{"compound": "paramontroseite VO₂", "system": "+2% uniaxial strain along [001], other dimensions held", "method": "hybrid DFT (HSE06)", "maximum local spin moment [μB]": 0.820}
{"compound": "ZrAu₃NaTe₄", "space_group": "Imm2, #44", "method": "hybrid DFT (HSE06)", "remark": "doubtful: it includes the strain energy of another functional's geometry", "E − E(P4̄3m ordering) [meV atom⁻¹]": 66.89}
{"compound": "cubic Na₃SbSe₄", "system": "at 6 GPa", "method": "TASK", "calculated direct gap Eg,dir [eV]": 1.388}
{"compound": "CB₄Cl₆O", "space_group": "R3m, #160", "system": "+4.5% shear strain between [11-20] and [0001]", "method": "HSE06+BSE", "binding energy Eb of the lowest-energy direct exciton [eV]": 2.462, "photon energy of the first optically allowed exciton resonance [eV]": 3.560, "refractive index at 589 nm including excitonic effects": 1.824}
{"compound": "wurtzite-derived Mg₂PN₃", "system": "+2.4% biaxial strain in the (100) plane", "method": "DFT (r2SCAN)", "harmonic mean of the directional hole effective masses [m_0]": 1.197, "average in-plane stress (tensile positive) [GPa]": 7.140}
{"compound": "B₄N₂PAs", "space_group": "Cm, #8", "method": "hybrid DFT (HSE06)", "calculated direct gap Eg,dir [eV]": 1.117}
{"compound": "Nb₄TaN₅", "space_group": "R3̄m, #166", "system": "at 6 GPa", "method": "DFT (PBEsol)", "mean atomic volume [A^3/atom]": 10.3}
{"compound": "Rh₃Mn₂In", "space_group": "P4/mmm, #123", "system": "-0.8% uniaxial strain along [001]", "method": "EV93", "net spin moment [Bohr magnetons per atom]": 1.39}
{"compound": "BaSrZr2O6", "space_group": "R3m", "method": "SevenNet-0 (machine-learned potential)", "lowest Γ-point phonon frequency excluding acoustic modes (imaginary reported as negative) [1/cm]": -125.1}
{"compound": "IrSr₂O₄", "space_group": "I4/mmm, #139", "system": "at 15 GPa", "method": "DFT (r2SCAN)", "calculated bandgap energy [eV]": 0.00, "observed": "IrSr2O4 (layered perovskite, K2NiF4 type, I41/acd) at ambient pressure: band gap = 0.7 eV (77 K, scanning tunnelling spectroscopy)"}
{"compound": "W6AgSe8", "space_group": "R-3", "method": "optB88-vdW", "remark": "doubtful: it includes the strain energy of another functional's geometry", "formation energy from the elements [eV/atom]": -0.25}
{"compound": "Ta₂MoHfSi₄", "space_group": "Pmmm, #47", "method": "hybrid DFT (HSE06)", "remark": "without LO-TO splitting", "top zone-centre optical mode [1/cm]": 403}
{"compound": "4H(a)-TaSe₂", "system": "+1.8% shear strain between [1-100] and [0001]", "method": "r²SCAN+D3(BJ)", "near-Fermi-level density of states (DOS, window half-width ≈ 0.4 eV) [states/eV per atom]": 0.636, "strain energy [meV atom⁻¹]": 0.277, "shear component of the stress tensor [GPa]": 0.221}
{"compound": "Ni2CuSn", "space_group": "Fm-3m", "method": "hybrid DFT (HSE06)", "calculated bandgap energy [eV]": 0.00}
{"compound": "SnCo₂Cr", "space_group": "Fm3̄m, #225", "method": "DFT (r2SCAN)", "calculated bandgap energy [eV]": 0.00}
{"compound": "ZnPbS₂", "space_group": "I4̄2d, #122", "method": "r²SCANh", "calculated direct gap Eg,dir [eV]": 2.280}
{"compound": "Rh₄MnTi₅", "space_group": "P4/mmm, #123", "method": "PET-OMat-S (machine-learned potential)", "lowest Γ-point phonon frequency excluding acoustic modes (imaginary reported as negative) [1/cm]": 45.18}
{"compound": "In₃Sc₄N₇", "space_group": "I4/mmm, #139", "system": "-1% biaxial strain in the (001) plane", "method": "DFT (PBEsol)", "calculated bandgap energy [eV]": 0.32}
{"compound": "C4N5Se3", "space_group": "P-1", "system": "on the lattice of C4N5S3", "method": "HSE06+D3(BJ)", "near-Fermi-level density of states (DOS, window half-width ≈ 0.4 eV) [states/eV per atom]": 0.146}
{"compound": "Cu₂BaSe₂", "space_group": "Pnma, #62", "system": "+1.5% biaxial strain in the (001) plane", "method": "DFT (PBEsol)", "calculated bandgap energy [eV]": 0.58, "observed": "unstrained Cu2BaSe2 (Pnma): band gap = 1.63 eV (diffuse reflectance)"}
{"compound": "PdCo₂FeN", "space_group": "P4/mmm, #123", "method": "PET-OMat-S (machine-learned potential)", "formation energy from the elements [eV/atom]": -0.09}
{"compound": "RbAuF4", "space_group": "P4/mmm", "system": "at 5 GPa", "method": "DFT (r2SCAN)", "remark": "doubtful", "minimum first-shell coordination distance d_min of Au [Å]": 1.965}
{"compound": "PtFe₈", "space_group": "I4/mmm, #139", "system": "spins ferromagnetic", "method": "DFT (r2SCAN)", "mean atomic volume [A^3/atom]": 12.2}
{"compound": "Sn₂Al₄IrCe", "space_group": "P4/mmm, #123", "method": "DFT (r2SCAN)", "remark": "doubtful: the average over energy may be far from the value at the Fermi level itself, and can even change the other way", "near-Fermi-level density of states (DOS, window half-width ≈ 0.2 eV) [states/eV per atom]": 0.672}